Computed values

According to MACE-MPA-0 (machine-learned potential), the (1 0 0) ordered RuP0.5Sb0.5 surface (space group Pmn2_1) (film thickness 6.3 Å) has a surface energy σ of 1.2 J/m².
At the r²SCAN level, the (1 0 0) Ge3Si2Sn surface (space group Pmn2_1) (H-capped slab of thickness 8.1 Å) shows an electron affinity (EA) of 3.3 eV.
At the GGA-PBEsol level, the (0 1 0) CGeSi4 surface (space group Cm) (film thickness 3.6 Å) shows an electron affinity (EA) of 4.3 eV.
At the r²SCAN level, the (0 0 1) face of Ta2VC3 (tantalum vanadium carbide) (space group Immm) (film thickness 13.8 Å) shows a density of electronic states g(E) within roughly 0.2 eV on either side of the Fermi level of 0.556 states/eV per atom.
According to WC, the (10-10) surface of AuCuSn2 (space group P-3m1) (14.7 Å film) has a density of electronic states g(E) within roughly 0.2 eV on either side of the Fermi level of 0.452 states/eV per atom.
At the GGA-PBE level, the (1 0 0) face of TaNiSi2 (tantalum nickel silicide) (space group Pmn2_1) (film thickness 8.2 Å) shows a WF of 4.4 eV.
At the SevenNet-l3i5 (machine-learned potential) level, Hf2N8PbSi3 (space group Pm) shows a volume per atom of 14 Å3/atom.
At the r²SCAN level, the (0 1 0) face of Al5InAs6 (aluminum indium arsenide) (space group Cm) (film thickness 6.1 Å) (remark: doubtful: it includes the strain energy of another functional's geometry) shows a surface energy σ of 0.9 J/m².
At the GGA-PBEsol level, ordered W0.5Mo0.5NbO5 (space group P-4m2) shows a volume per atom of 14 Å3/atom.
At the rVV10 level, a 2D sheet of ordered InSe0.5S0.5 (space group R3m) (4 ML) shows a theoretical lowest direct band-gap energy E_dir of 0.673 eV.
At the MACE-MPA-0 (machine-learned potential) level, wurtzite GaP shows a volume per atom of 21 Å3/atom. When GaP (F-43m) is measured, the volume is 20.24 Å³/atom (diffraction).
At the PET-OMAD-S (machine-learned potential) level, TiMoN2 (space group P-6m2) shows a C44 of 158.2 GPa.